First-principles data

According to r2SCAN, Cr₅C₃ in R3̄m has a formation enthalpy of 0.1 eV per atom.
At the r2SCAN+U level, MoTiNiO₆ in P2/c shows a mass density of 5.24 g cm⁻³ and a signed distance to the hull of all other phases (positive above) of 3 meV per atom.
According to r2SCAN, ZrTi2Nb2N5 in P-6m2 has a cell volume per atom of 10 Å³/atom.
According to r2SCAN+U, TiPdO₂ in P3̄m1 (remark: the magnetic order is undecided) has a magnetization M of 0.1 μ_B/atom.
According to r2SCAN+rVV10, B₂O₂S in P2₁ has a magnetization M of 0.0 μ_B/atom.
At the r2SCAN+rVV10 level, MoGe₃P₅ in P4/nmm shows a cell volume per atom of 16 Å³/atom.
According to r2SCAN, Ti3Mo2C3N2 in P63/mmc has a mass density of 6.71 g cm⁻³, a cohesive energy of the solid of 6.84 eV per atom and a density of states at the Fermi energy of 0.24 per eV per atom.
At the r2SCAN+U level, Sc₂NiO₅ in P1̄ shows a computed bandgap of 1.8 eV.
At the diffusion Monte Carlo on cohesion (with LDA's fixed nodes) level, Y₁₁Sb₅O₂₈ in Pm shows a DMC atomization energy per atom of 6.28 eV per atom.
According to r2SCAN, SrCu3O3 in Amm2 (remark: the magnetic order is undecided) has a magnetization M of 0.1 μ_B/atom.
According to r2SCAN, CuAlS2 in Pmc21 has a bulk elastic modulus of 88 GPa. When CuAlS2 (I-42d) is measured, the bulk modulus is 99 GPa (300 K, X-ray diffraction under pressure).
According to r2SCAN+rVV10, SnHgBaTe₄(110) in Fdd2 (remark: perhaps lowered by a distortion) has a γ_surf of 0.4 J m-2.
According to r2SCAN+rVV10, Ir₂RuO₇ in P1̄ has a formation enthalpy of -0.9 eV per atom.
At the r2SCAN level, In₃B₄ in P1̄ shows a magnetization M of 0.0 μ_B/atom.
At the r2SCAN level, B2 RuV in Pm3̄m shows a magnetization M of 0.4 μ_B/atom.
At the r2SCAN level, Fe₄VZr in F4̄3m shows a magnetization M of 1.0 μ_B/atom.